Calculated properties

NaBiTi2O6 in C2/m | PBE | formation enthalpy -2.39 eV per atom
SnSi4C2Ge3 in Cm, No. 8 | r²SCAN (remark: doubtful: it includes the strain energy of another functional's geometry) | formation enthalpy 0.22 eV per atom
NbW2SiGe5 in Cm, No. 8 | PBE (remark: doubtful: it includes the strain energy of another functional's geometry) | formation enthalpy -0.02 eV per atom
Ta3Nb3C2N4 in Cm, No. 8 | r²SCAN (remark: doubtful: it includes the strain energy of another functional's geometry) | formation enthalpy -1.05 eV per atom
magnesium metasilicate (MgSiO3) in C2/m, No. 12 | PBE+D3(BJ) (remark: doubtful: it includes the strain energy of another functional's geometry) | formation enthalpy -2.63 eV per atom [experiment: MgSiO3 (enstatite, Pbca): formation enthalpy = -1549 kJ/mol (298 K)]
FeNi in P-6m2 | PET-OMat-S (machine-learned potential) | formation enthalpy 0.00 eV per atom
cesium hexafluorogermanate (Cs2GeF6) in P-3m1, No. 164 | PET-MAD-S 1.6+D3(BJ) (machine-learned potential) | formation enthalpy -3.06 eV per atom
LaLuRh6B4 in P6/mmm | SevenNet-0 (machine-learned potential) | formation enthalpy -0.71 eV per atom
fluorite-type Al2Cu | rev-vdW-DF2 (remark: doubtful: it includes the strain energy of another functional's geometry) | formation enthalpy -0.20 eV per atom [experiment: Al2Cu (θ, I4/mcm): formation enthalpy = -40.2 kJ/mol]
mohite (dicopper tin trisulfide) | PBEsol | formation enthalpy -0.37 eV per atom [experiment: formation enthalpy = -264 kJ/mol, or -0.456 eV per atom (from its formation enthalpy from sulphides)]
PbGeBr2I2 in P2/m | rVV10 | formation enthalpy -0.92 eV per atom
Sc3InO6 in Pc, No. 7 | SCAN | formation enthalpy -3.35 eV per atom
ordered TiSi0.5Ge0.5 in C2/m, No. 12 | PBEsol | formation enthalpy -0.58 eV per atom
HfW3O8 in Pmmm | r²SCAN (remark: doubtful: it includes the strain energy of another functional's geometry) | formation enthalpy -2.32 eV per atom
Al3Ga3As4Sb2 in Cm, No. 8 | SCAN (remark: doubtful: it includes the strain energy of another functional's geometry) | formation enthalpy -0.35 eV per atom
Hf2GeSiO8 in I-4 | PBEsol | formation enthalpy -3.00 eV per atom